DFT results

Crystal & Symmetry & System & observed & Method & Result \\
\hline
Co$_{2}$AuSn & P4/mmm & biaxially strained by +2% in the (100) plane, cell otherwise fixed & - & PBEsol & magnetic moment per atom 0.31 μB per atom \\
D022 titanium trialuminide & I4/mmm & - & C44 92 GPa (tetragonal, single crystal), Poisson's ratio 0.18, Debye temperature 681 K (single crystal, 295 K, from elastic constants, ultrasonic velocities) & CHGNet 0.3.0 (machine-learned potential) & elastic modulus C$_{44}$ 29.73 GPa; Poisson's ratio (Voigt–Reuss–Hill average) 0.375; polycrystalline longitudinal elastic wave velocity v$_{l}$ 5.869 km/s; v$_{t}$ (polycrystal) 2.624 km/s; Debye temperature from elastic constants 350.0 K \\
Mg2SnCdSe4 & C2/m & -0.75% biaxial strain in the (010) plane & - & LDA & calculated E$_{g}$ 0.23 eV \\
Ga$_{2}$STe$_{2}$ & Imm2 & - & - & r2SCAN & cell volume per atom 29.2 Å3/atom \\
C$_{8}$H$_{12}$N$_{4}$ & P-1 & -1.2% strain applied along the [001] axis & - & r2SCAN+D3(BJ) & effective mass of electrons 3.44 m_0 \\
LaYSbBi & R3m & -2% strain applied along the [11-20] axis & - & BEEF-vdW & density of states N(E) averaged over approximately E$_{F}$ ± 0.2 eV 0.152 states/eV per atom; average Fermi velocity 5.281 10⁵ m/s \\
CsTaBr$_{6}$ (cesium hexabromotantalate(V)) & R-3 & - & - & WC & cell volume per atom 34.1 Å3/atom \\
Ta4Nb3W & P4/mmm & - & - & PET-MAD-S 1.6 (machine-learned potential) & cell volume per atom 17.8 Å3/atom \\